Computed values

1. Bi$_2$SrO$_4$ [P4$_2$/mbc]: hybrid DFT (HSE06) theoretical energy band gap 3.67 eV
2. MgBaPF [P4/nmm]: hybrid DFT (HSE06) theoretical energy band gap 2.46 eV
3. W$_7$Sb$_{16}$O$_{48}$Te [P1]: r2SCANh theoretical energy band gap 2.48 eV
4. Sn2Nb2O7 [Cc]: SCAN theoretical energy band gap 1.21 eV [observed: Sn2Nb2O7 (Fd-3m): band gap = 2.3 eV (powder, diffuse reflectance absorption edge)]
5. HfCuKSe$_3$ [Cmcm]: hybrid DFT (HSE06) theoretical energy band gap 1.15 eV [observed: HfCuKSe3 (P21/m): band gap = 1.3 eV (powder, diffuse reflectance)]
6. Co$_8$V$_5$Ti$_3$Li$_3$Ge$_8$ [R3m]: DFT (r2SCAN) theoretical energy band gap 0.97 eV
7. PbGe24Si11O72 [P1]: hybrid DFT (HSE06) theoretical energy band gap 4.45 eV
8. GaZnAsTe [Pmn2$_1$]: G0W0 with spin-orbit coupling theoretical energy band gap 1.49 eV